First-principles data

trigonal Se, +0.8% equibiaxial strain in (0001) by PBE+D3(BJ) (remark: doubtful) => static dielectric constant 24.1 [measured: unstrained Se (hexagonal (grey, metallic), P3121): static permittivity 8.5 (at 3.3 cm wavelength)]
Janus SnSSe (P3m1) by PBEsol+D3(BJ) => volume 22.5 A^3/atom
zincblende GaAs by HSE06 => calculated energy band gap 1.27 eV [measured: band gap 1.37 eV (surface-barrier photoresponse)]
In2Ga2SeTe3 (Fmm2), +2.4% equibiaxial strain in (001) by PBE => minimum optical phonon frequency ω_min at the Γ point (imaginary modes negative) -41.90 1/cm
ordered ZnSe0.5Te0.5 (Pm), Pm ordering, 44% unlike pairs by PET-OMat-S (machine-learned potential) => E_f -0.57 eV/atom
NaZnF3 (Pnma) by r²SCAN => electron effective mass 0.50 mₑ
niobium molybdenum oxide Nb2MoO6 (P42/mnm) by PBEsol => volume 11.4 A^3/atom
Zr5C2N3 (R-3m) by PET-MAD-S 1.6 (machine-learned potential) => elastic constant C44 172.2 GPa, Hill-averaged Poisson ratio 0.214, speed of sound (longitudinal, polycrystalline) 7.788 km s⁻¹, transverse sound velocity v_t of the polycrystalline aggregate 4.698 km s⁻¹, Debye temperature from elastic constants 666.0 K
Al3PAs2 (P3m1), at the lattice parameters of Ga3PAs2 by PBEsol => elastic constant C13 44.98 GPa, elastic constant C33 154.2 GPa, elastic constant C44 36.39 GPa, Hill-averaged Poisson ratio 0.282, speed of sound (longitudinal, polycrystalline) 6.409 km s⁻¹, transverse sound velocity v_t of the polycrystalline aggregate 3.530 km s⁻¹
indium aluminum gallium oxide In2AlGaO6 (R3) by revPBE => electron effective mass 0.20 mₑ
TiWCu4 intermetallic (F-43m) by PBE => net magnetization 0.27 μB/atom
gallium aluminum nitride GaAl2N3 (Cm), -0.75% equibiaxial strain in (010) by PET-OMAD-S (machine-learned potential) => volume 10.7 A^3/atom
GaY3N4 (P3m1) by PBE => volumetric mass density 4.902 g/cm3, average nearest-neighbour interatomic distance 2.162 Å, unit-cell parameter a 3.764 Å, lattice parameter c 10.84 Å, Y-site bond length averaged over the 4 nearest neighbours 2.256 Å
SnSi5C4Ge2 (P3m1), +1.5% equibiaxial strain in (10-10) by PBE => DOS within ~0.4 eV of E_F 0.175 states/eV per atom, average in-plane normal stress (+ tensile, − compressive) 4.051 GPa
Sn2Cu5Te7 (C2), -1% uniaxial strain along [001] by PBEsol => unit-cell parameter a 13.50 Å, cell parameter along the b axis 6.049 Å, lattice parameter c 9.426 Å, volumetric mass density 6.307 g/cm3, average nearest-neighbour interatomic distance 2.568 Å, min. Cu–1NN distance 2.526 Å [measured: Sn2Cu5Te7 (C2): a = 13.549, b = 6.052, c = 9.568 Å (on the paper's own axes)]
barium calcium magnesium arsenide BaCaMg4As4 (P2/m), -0.8% equibiaxial strain in (001) by PBEsol => minimum optical phonon frequency ω_min at the Γ point (imaginary modes negative) 86.55 1/cm